tetragonal CdTeMoO₆ (P4̄2₁m), (001)-plane biaxial strain: +1% by HSE06@PBE -> calculated band gap 4.72 eV; vs experimental value: unstrained CdTeMoO6 (tetragonal, P-421m): band gap = 3.59 eV
cubic tin(IV) bromide (P4̄3m) by LDA (VWN) -> calculated band gap 1.72 eV
monoclinic InGaAl₂Se₆ (Pm), shear strain of +3% between the [001] and [010] directions by PBE0@PBE -> calculated band gap 2.45 eV
rhombohedral lithium indium telluride (R3m) by DFT-HSE06 -> calculated band gap 0.65 eV; vs experimental value: LiInTe2 (tetragonal, I-42d): band gap = 1.5 eV (direct)
tetragonal BiSe₃ (P4/mmm), at the lattice parameters of AuSe₃ by DFT (LDA) -> calculated band gap 0.00 eV
trigonal Bi₅SbSe₂Te₇ (P3m1), +1% equibiaxial strain in (0001), other strain components zero by HSE06@PBE -> calculated band gap 0.34 eV
orthorhombic NaLiCr₂F₈ (Immm), (100)-plane biaxial strain: +1.6% by revPBE -> calculated band gap 1.55 eV
SiO2 (I-4) by DFT-PBE -> calculated band gap 5.70 eV; vs experimental value: SiO2 (amorphous, fused silica): band gap = 9.0 eV (298 K)
Ru4GeSi3 (R3) by LAK -> calculated band gap 0.36 eV
tetragonal strontium zirconate (I4/mcm), under uniaxial strain of +1.6% in the [001] direction by HSE06@PBE -> calculated band gap 5.49 eV
monoclinic HfSnSi₂O₈ (P2) by PBE0 -> calculated band gap 6.16 eV
cubic BaFeO₃ (Pm3̄m), ferromagnetic configuration by DFT-PBEsol -> calculated band gap 0.00 eV
Ga4SbP3As2 (Cm), +2% biaxial strain in the (001) plane by PBE0@PBE -> calculated band gap 0.95 eV
tetragonal WMoO₆ (P4mm), (001)-plane biaxial strain: +2% by DFT-PBE -> calculated band gap 0.16 eV
hexagonal Na₂LiSbO₄ (P6̄m2), +1% equibiaxial strain in (0001), other strain components zero by HSE03 -> calculated band gap 0.00 eV
tetragonal BaPbHf₂O₆ (P4/mmm) by DFT-PBE -> calculated band gap 3.50 eV
tetragonal LiLaTi₂O₆ (I4̄2m), at 1.5 gigapascals by DFT-HSE06 -> calculated band gap 3.54 eV
CeRu2Si2 (I4/mmm) by DFT-r2SCAN -> calculated band gap 0.00 eV; vs experimental value: band gap = 0 eV (a metal, no gap)
orthorhombic InGaSTe (Pmn2₁), under uniaxial strain of +1.5% in the [100] direction by HSE06@PBE (remark: doubtful) -> calculated band gap 1.16 eV
monoclinic GeSi₂N₄ (Cc), under uniaxial strain of +1% in the [010] direction by DFT-PBE -> calculated band gap 3.11 eV
rhombohedral In₂PSb (R3m), shear strain of +4.5% between the [11̄00] and [112̄0] directions by DFT-HSE06 (remark: doubtful: the step to a band edge, which was taken from another method's bands, may not hold here) -> calculated band gap 0.00 eV
hexagonal Cu₂AlSn (P6̄m2), at the lattice parameters of Au₂AlSn by DFT (LDA) -> calculated band gap 0.00 eV
hexagonal InC (P6₃mc) by DFT-r2SCAN -> calculated band gap 0.00 eV
trigonal Cu₂GaAlO₄ (P3̄m1) by GW (G0W0@PBE) (remark: doubtful: the step to a band edge, which was taken from another method's bands, may not hold here) -> calculated band gap 2.52 eV; vs experimental value: CuAl0.5Ga0.5O2 (alloy, R-3m): band gap = 2.84 eV (optical absorption)